First-principles data

HSE06@PBE gives a freestanding sheet of ordered W0.5Mo0.5O3 [Pmn21] (2-layer) an ionization potential of 9.95 eV. PBEsol+D3(BJ) gives ordered Cd0.5Hg0.5Te(110) [Pmc21] (4.0 Å thick) an ionization potential of 5.25 eV. PBEsol gives t-ZrO2(100) (9.0 Å thick) an ionization potential of 5.15 eV. HSE06@PBE gives the (11-20) surface of InGaN2 [R3m] (5.1 Å film) an ionization potential of 5.96 eV. r2SCAN+D3(BJ) predicts that B1 MgS(110) (9.2 Å thick) has an ionization potential of 5.13 eV. MS2 gives Ga3P2As(100) [I-4m2] (3.9 Å thick) an ionization potential of 5.47 eV. PBEsol gives ordered Sr0.5Ca0.5Te(110) [P4/mmm] (16.2 Å thick) an ionization potential of 4.52 eV. rev-vdW-DF2 gives a sheet of 2H-WS2 [P63/mmc] (3 layers) an ionization potential of 5.43 eV. Experiment gives WS2 (R3m) an ionisation energy of 5.74 eV (film, 1 layer). LDA predicts that a freestanding sheet of ZrS2 [P-3m1] (1L) has an ionization potential of 6.50 eV. Experimentally, ZrS2 (P-3m1) has an ionisation energy of 6.9 eV (single crystal, (001) face, photoemission threshold). PBEsol gives the (110) surface plane of TiO2(B) [C2/m] (7.1 Å thick) an ionization potential of 7.37 eV. In the lab, TiO2 (P42/mnm) shows an ionisation energy of 8.2 eV ((110) face). r2SCAN predicts that the (010) surface of BeZn2S2Se [Imm2] (22.2 Å film) has an ionization potential of 6.07 eV. PBE0@PBE gives ordered Mg0.5Zn0.5O(100) [Pmn21] (9.9 Å thick) an ionization potential of 7.64 eV. PBEsol predicts that ilmenite-type LiTaO3(0001) (14.5 Å thick) has an ionization potential of 6.76 eV. r2SCAN predicts that the (100) surface plane of arsenopyrite (FeAsS) (15.6 Å thick) (remark: doubtful) has an ionization potential of 5.07 eV. LDA predicts that a freestanding sheet of SnPtSe4 [C2/m] (1L) has an ionization potential of 5.65 eV. r2SCAN gives TiVO4(100) [Pmn21] (5.8 Å thick) an ionization potential of 5.01 eV.